First-principles data

Within PET-MAD-S 1.6 (machine-learned potential), AlW3 [No. 123] is found to have a volume of 15.5 Å³/atom. Cu2SbAsS8 [No. 5] was studied in r²SCAN+D3(BJ), where its volume equals 24.8 Å³/atom. HfNb3C4 [No. 221] was studied in HSE, where its volume equals 11.4 Å³/atom. Ca2PdAu [No. 225] ((110) biaxial strain, ε = +1%) was studied in HSE, where its volume equals 23.6 Å³/atom. Ca2Pd3Si [No. 166] ((11-20) biaxial strain, ε = +2%) was studied in HISS, where its volume equals 18.8 Å³/atom. Within r²SCAN, Li3VO4 [P-43m] is found to have a volume of 10.5 Å³/atom. Measurements on Li3VO4 (Pmn21) find a volume of 10.65 Å³/atom (diffraction). NaLaTe2 [No. 160] was studied in GGA-PBEsol, where its volume equals 34.4 Å³/atom. Sn2PtS3Se3 [P3m1] was studied in rVV10, where its volume equals 23.6 Å³/atom. Within GGA-PBEsol, NaGaGe [No. 194] is found to have a volume of 23.1 Å³/atom. Within LDA, IrRhZnAl [No. 216] ((110) biaxial strain, ε = -2.4%) is found to have a volume of 12.6 Å³/atom. Within r²SCAN, CsCuCdS2 [No. 67] is found to have a volume of 27.3 Å³/atom. Within r²SCAN+D4, SrCa2Ga4 [Immm] (+3.6% biaxial strain in the (001) plane) is found to have a volume of 27.1 Å³/atom. Within HSE, WZnAl2 [No. 119] ((001) biaxial strain, ε = -2%) is found to have a volume of 14.1 Å³/atom. Ir2PdZn3 [Cmmm] was studied in r²SCAN, where its volume equals 13.6 Å³/atom. Within rVV10, ZrSnS3Te [P3m1] is found to have a volume of 25.6 Å³/atom. Within HSE, InGa3P2As2 [P3m1] (at 4 GPa) is found to have a volume of 21.9 Å³/atom.